Computed values

We ran r²SCAN+rVV10 on Ba2Hf2(O2)F10 (C2/m) and found that its mass per unit volume is 6.29 g/cm^3, its energy relative to the most stable decomposition products is 78 meV/atom and its cohesive energy per atom is 5.90 eV per atom. We ran r²SCAN on orthorhombic vanadium monoxide (Cmcm) and found that its shear modulus is 106 GPa and its elastic modulus is 269 GPa. When the (11-23) surface of YMg3As3 (R-3) is calculated with r²SCAN, the E_vac − E_VBM is 4.14 eV. We ran r²SCAN on orthorhombic As2 I2 Mg1 Sb2 Te6 (C222_1) (non-spin-polarized) and found that its atomic volume is 34.7 Å³/atom. We ran r²SCAN on orthorhombic Nb1 O5 Pa1 (Pbcm) and found that its mass per unit volume is 6.66 g/cm^3, its energy relative to the most stable decomposition products is -15 meV/atom and its cohesive energy per atom is 7.24 eV per atom. When monoclinic Ca1 N2 O2 Y3 (C2/m) is calculated with r²SCAN, the atomic volume is 14.2 Å³/atom. When rhombohedral C6 Na1 (R-3m) is calculated with anisotropic Eliashberg theory in PBEsol, the superconducting transition temperature from anisotropic Eliashberg theory is 29.3 K. We ran the Boltzmann equation for a metal (r²SCAN, scaled by Ziman's formula, with PBEsol's spin-orbit correction) on rhombohedral Al4 Ir3 Os1 (R-3m) and found that its phonon-limited resistivity at 77 K from the Ziman formula (r2SCAN, including any spin-orbit correction) is 0.29 uOhm cm. We ran r²SCAN on RbGe3As3 (Pnma) and found that its bulk modulus B0 is 21 GPa. We ran r²SCAN on hexagonal Ni1 O3 Ra1 (P6_3/mmc) and found that its formation energy is -1.90 eV per atom. We ran r²SCAN+U+rVV10 on delafossite cuprous ferrite (R-3m) and found that its maximum magnetic moment on an individual atom is 4.00 Bohr magnetons, its saturation magnetization is 0.00 T and its lowest energy among non-FM spin configurations, referenced to FM is -11 meV per magnetic atom. As measured, CuFeO2 (R-3m) has an ordered moment of 4.4 μB (delafosite, for Fe) and a saturation moment per atom of 1.25 μB (delafossite, rhombohedral, powder, in a saturating field, 8 K, pulsed-field magnetization). We ran r²SCAN on trigonal Al5 Co1 O18 Te3 (P321) and found that its bulk modulus B0 is 226 GPa.